Simulation summary

Task: estimate the PBE0-D3(BJ) result for the gas-phase reaction ReO3(OMe) → ReO3 + OMe (remark: not checked against measurements).
Answer: BDE at 298 K 388.5 kJ mol⁻¹ and reaction entropy at a temperature of 298 K and a pressure of 1 bar 167 J/(mol K)

Q: What does ωB97M-V//ωB97X-D3(BJ) give for dissociative electron attachment to gas-phase W(CO)₅(OH₂) producing W(CO)₄(OH₂)⁻ and CO (remark: not checked against measurements)?
A: The thermodynamic threshold energy at 0 K is 0.38 eV.

Q: What does RPBE//r²SCAN+rVV10 give for H2 adsorbed on a full inhibitor layer of butanal (bound by butanal → C4H7O* + ½ H2; 3.8 per nm²) on clean (0001) surface of ruthenium (1.57 nm² cell) (remark: r2SCAN+rVV10 missed its lab check on layers' densities and losses; includes a rearrangement of the surface; the adsorbed molecule has a nearly broken bond)?
A: The adsorption energy for molecular (undissociated) adsorption, negative if favourable is 0.25 eV.

In the lab, Ti2N (P42/mnm) shows a formation enthalpy of -397.4 kJ/mol (handbook value quoted as experimental).
Task: estimate the RPBE//rev-vdW-DF2 result for ε-Ti₂N (remark: not checked against measurements).
Answer: formation energy from the elements -1.19 eV atom⁻¹

Task: estimate the r²SCAN result for W replacing Si in NiSi (space group No. 62).
Answer: q_Bader(W) 0.78 e, μ(W) 0.0 Bohr magnetons, relaxation volume ΔV_rel 4.3 Å^3, shortest W-Ni interatomic distance 2.38 Å and shortest W-Si interatomic distance 2.63 Å

Task: estimate the DFT-LDA result for tetragonal (P42/nmc) ZrO2 with S on 3.12% of the anion sites (stress-free, Zr32O62S2 cell) (remark: not checked against measurements; the tetragonal cell is distorted, and is tetragonal only on average).
Answer: theoretical band gap (counting any defect levels) 2.55 eV

Task: estimate the r²SCAN+rVV10 result for a surface Al atom (bonded to F and 2 O, and to Cl of the adsorbate; 1.0 Å below the adsorbate-free surface's top heavy atom) beside intact adsorbed TaCl5 on F-terminated amorphous Al₂O₃ (7.2 F nm⁻²) (coverage 0.90 per nm²) (remark: one small patch, and a learned potential made the glass; the surface is metastable, as it has a lower form; a bond of the surface opens).
Answer: internuclear distance of the aluminum-fluorine bond 1.64 Å, Al-O bond length (min) 1.74 Å, longest Al–O bond length 1.80 Å and Al–Cl bond length to the adsorbate 2.19 Å

Q: What does LAK on r²SCAN geometries give for a Ga atom (bonded to 4 O; 2.68 Å from the defect) at interstitial H (charge -1; as a hydroxyl; nearest metals Ga at 2.7 Å, In at 2.7 Å, In at 2.8 Å, In at 2.9 Å and In at 3.1 Å) in In-Ga-Zn oxide (amorphous, 2:2:1 metal atomic ratio) (remark: such values missed their lab check; a learned potential made the glass; metals trap two of the electrons, and in HSE06 such forms are almost never as stable as charge +1)?
A: The ⁷¹Ga NMR quadrupolar coupling parameter C_Q is -14.4 MHz.